Calculated properties

According to GGA-PBEsol, LaCsSe2 (R-3m) has a cell volume per atom of 34.9 Å³ per atom.

According to GFN1-xTB (tight binding), rhodium (R-3m, #166) has a cell volume per atom of 14.3 Å³ per atom. As measured, Rh (Fm-3m) has a volume of 13.75 Å³/atom (diffraction).

According to r²SCAN, Sr3Al3Si2VO14 (P321) has a cell volume per atom of 12.4 Å³ per atom.

At the SevenNet-l3i5 (machine-learned potential) level, Cu2O5Pb3 (Immm, #71) shows a cell volume per atom of 14.9 Å³ per atom.

According to GFN1-xTB (tight binding), InAl3P3As (Pmm2) has a cell volume per atom of 22.6 Å³ per atom.

At the r²SCAN level, Pb2AlTaO6 (Fm-3m) shows a cell volume per atom of 12.1 Å³ per atom.

At the PET-OMAD-S+D3(BJ) (machine-learned potential) level, ClGaS (Amm2, #38) (+0.75% biaxial strain in the (001) plane) (remark: doubtful: it relaxed to a cell whose proportions differ from the given one's by over 8%) shows a cell volume per atom of 23.7 Å³ per atom.

At the PET-OMat-S (machine-learned potential) level, B3In4P7 (Imm2, #44) (at 6 GPa) shows a cell volume per atom of 17.8 Å³ per atom.

At the r²SCAN level, Bi3CuNa2S8Zr (C2/m, #12) shows a cell volume per atom of 23.3 Å³ per atom.

According to SevenNet-0 (machine-learned potential), BaHfS4Sr (Cmmm, #65) has a cell volume per atom of 27.1 Å³ per atom.

At the GGA-PBEsol level, Ba2CuO6W (I4/mmm, #139) shows a cell volume per atom of 13.2 Å³ per atom. In experiments on Ba2CuO6W (I4/m), the volume is 13.37 Å³/atom (diffraction).

According to r²SCAN, AgCoW2 (Pmm2, #25) has a cell volume per atom of 14.6 Å³ per atom.

According to r²SCAN+rVV10, HfSe5Te5Zr4 (P3m1, #156) has a cell volume per atom of 28.4 Å³ per atom.

At the DFT-LDA level, IrMnNiTa (Pmmm, #47) (remark: doubtful) shows a cell volume per atom of 12.7 Å³ per atom.

At the HSE level, BrI3Rb2Sn (I4mm, #107) shows a cell volume per atom of 49.8 Å³ per atom.

According to PET-OMat-S (machine-learned potential), Cs2H6LiMn (P-3m1, #164) has a cell volume per atom of 16.7 Å³ per atom.